Simulation summary

formula & symmetry & case & method & remark & result & experimental value \\
\hline
tetragonal AsPd$_{2}$SiSr & #107 & - & PBEsol & - & formation energy -0.83 eV/atom & - \\
RbCuS & P63/mmc & - & HSE06 & - & electron effective mass m* 0.24 mₑ & - \\
tetragonal Sr-Mg-In-Zn compound SrMg$_{2}$InZn & #107 & - & PET-OMAD-S (machine-learned potential) & - & V/N 25.3 A^3/atom & - \\
tetragonal Ca-Co-Sn compound CaCoSn & #129 & - & PBEsol & - & N(E) within ~0.2 eV of E$_{F}$ 0.752 states/eV per atom; spin polarisation in the vicinity of the Fermi level 18.56 %; G$_{H}$ 29.55 GPa; Young's modulus E in the Hill approximation 75.56 GPa; elastic constant C$_{11}$ 111.8 GPa; elastic constant C$_{12}$ 25.07 GPa & - \\
Cd5SeTe4 & R3m & - & r2SCAN+D3(BJ)-ATM & - & V/N 33.4 A^3/atom & - \\
tetragonal Br$_{2}$Cd$_{2}$Cl$_{4}$CsK & #139 & - & GAM & - & bulk modulus 27 GPa & - \\
cubic tantalum iridium silicide TaIrSi & #216 & - & PBEsol & - & G$_{H}$ 89.06 GPa; Young's modulus E in the Hill approximation 236.5 GPa; elastic constant C$_{11}$ 315.2 GPa; elastic constant C$_{12}$ 185.8 GPa; elastic constant C$_{44}$ 110.3 GPa & - \\
trigonal Ge$_{3}$Si & #156 & under biaxial strain of +2% in the (0001) plane & r²SCAN & - & out-of-plane strain ε$_{⊥}$ for the (0001) orientation -0.471 % & - \\
wurtzite InSb & P63mc & +5.4% shear strain between [1-100] and [0001] & rev-vdW-DF2 & without LO-TO splitting & top zone-centre optical mode 169 1/cm & unstrained InSb (zinc blende, F-43m): highest zone-centre phonon = 180 cm⁻¹ (Raman spectroscopy) \\
trigonal Cd$_{3}$S$_{5}$SeZn$_{3}$ & #156 & - & PBEsol & - & V/N 22.4 A^3/atom & - \\
orthorhombic AgCuFr$_{2}$Se$_{4}$Ti & #21 & - & HISS+SOC & - & bulk modulus 24 GPa & - \\
rhombohedral B$_{2}$H$_{6}$Ra & #160 & - & r²SCAN & - & hole effective mass (harmonic mean over directions) 1.239 mₑ & - \\
tetragonal Mn-Sn-Al compound MnSnAl & #131 & - & r²SCAN & doubtful & bulk modulus 75 GPa & - \\
tetragonal Ta-Hf-W compound Ta$_{3}$HfW$_{2}$ & #123 & - & r²SCAN & without LO-TO splitting & top zone-centre optical mode 181 1/cm & - \\
orthorhombic calcium hafnium zirconium oxide Ca$_{3}$Hf$_{2}$ZrO$_{9}$ & #65 & - & r²SCAN & doubtful & hole effective mass (harmonic mean over directions) 1.350 mₑ & - \\
PbZn3TeSe3 & Pm & - & PBEsol & - & theoretical minimum direct band gap 1.476 eV & - \\